{"formula": "monoclinic AgCdAlTe₃", "sg": "Cm", "xc": "r²SCAN0", "theoretical bandgap [eV]": 2.20}
{"formula": "cubic YCu₂Pb", "sg": "Fm3̄m", "xc": "DFT (r2SCAN)", "theoretical bandgap [eV]": 0.00}
{"formula": "tetragonal CsNaMgSe₂", "sg": "I4̄m2", "xc": "hybrid DFT (HSE06)", "theoretical bandgap [eV]": 3.08}
{"formula": "TaNb3S8", "sg": "C2/m", "xc": "rVV10", "theoretical bandgap [eV]": 0.00}
{"formula": "orthorhombic InAlPSb", "sg": "Pmm2", "xc": "PBEsol+D3", "theoretical bandgap [eV]": 0.36}
{"formula": "Ag2GaBO4", "sg": "I-4", "case": "+1.5% biaxial strain in the (001) plane", "xc": "hybrid DFT (HSE06)", "theoretical bandgap [eV]": 2.01}
{"formula": "hexagonal Zn₃Cu", "sg": "P6₃/mmc", "xc": "DFT (LDA)", "theoretical bandgap [eV]": 0.00}
{"formula": "GaIn4P2As3", "sg": "Imm2", "case": "+3% biaxial strain in the (001) plane, other dimensions held", "xc": "HISS", "theoretical bandgap [eV]": 0.91}
{"formula": "MgGa2Se4", "sg": "I-42m", "case": "on the lattice of MgAl2Se4", "xc": "LC-ωPBE", "theoretical bandgap [eV]": 6.79, "measured": "unstrained MgGa2Se4 (defect chalcopyrite-like, tetragonal, I-4): band gap = 2.96 eV (powder, 300 K, UV-Vis-NIR diffuse reflectance)"}
{"formula": "orthorhombic TaMoCoPt", "sg": "Pmmm", "xc": "hybrid DFT (HSE06)", "theoretical bandgap [eV]": 0.00}
{"formula": "NiAu2Sn2", "sg": "P-6m2", "xc": "HSE12", "theoretical bandgap [eV]": 0.00}
{"formula": "rhombohedral Sc₂SrSnO₆", "sg": "R3", "xc": "DD-r²SCANH", "theoretical bandgap [eV]": 5.99}
{"formula": "triclinic AsSe₂S₃F", "sg": "P1", "xc": "HSE06+D3(BJ)", "remark": "doubtful: it relaxed to a cell whose proportions differ from the given one's by over 8%", "theoretical bandgap [eV]": 1.47}
{"formula": "trigonal Pd₃PtAg₂S₆", "sg": "P3̄m1", "xc": "hybrid DFT (HSE06)", "theoretical bandgap [eV]": 1.37}
{"formula": "rhombohedral SrSe", "sg": "R3m", "xc": "DD-r²SCANH", "theoretical bandgap [eV]": 3.79, "measured": "SrSe (NaCl type, Fm-3m): optical gap = 3.73 eV (300 K, absorption edge)"}
{"formula": "tetragonal CsRbInGaO₄", "sg": "I4̄", "case": "pressure: 9 GPa", "xc": "hybrid DFT (HSE06)", "theoretical bandgap [eV]": 4.25}
{"formula": "tetragonal CsRb₂KH₄", "sg": "P4/mmm", "case": "(001) plane strained biaxially by -3%", "xc": "DD-RSH-CAM", "theoretical bandgap [eV]": 4.85}
{"formula": "rhombohedral Ge₃Si₅", "sg": "R3m", "case": "+1.6% strain along [0001], no Poisson relaxation", "xc": "DFT (LDA)", "theoretical bandgap [eV]": 0.32}
{"formula": "hcp Cd", "case": "uniaxial strain ∥ [112̄0]: -0.75%", "xc": "rSCAN", "theoretical bandgap [eV]": 0.00, "measured": "unstrained Cd (P63/mmc): band gap = 0 eV (a metal, no gap)"}
{"formula": "tetragonal AlInN₂", "sg": "P4̄m2", "case": "uniaxial strain ∥ [100]: +1%", "xc": "r²SCAN+D3(BJ)", "theoretical bandgap [eV]": 1.54, "measured": "Al0.5In0.5N (alloy, wurtzite, P63mc): optical gap = 2.56 eV (film, sputtered on sapphire, degenerate n-type 10^20-10^21 cm-3, Burstein-Moss shifted)"}
{"formula": "LiTiPdGa", "sg": "F-43m", "xc": "DFT (r2SCAN)", "theoretical bandgap [eV]": 0.94}
{"formula": "MoAl4", "sg": "I4/m", "xc": "HSEsol", "theoretical bandgap [eV]": 0.00}
{"formula": "monoclinic MgB₂SeS₃", "sg": "Cm", "xc": "hybrid DFT (HSE06)", "theoretical bandgap [eV]": 2.81}
{"formula": "trigonal TiGe₃C₄", "sg": "P3m1", "xc": "HISS", "theoretical bandgap [eV]": 1.61}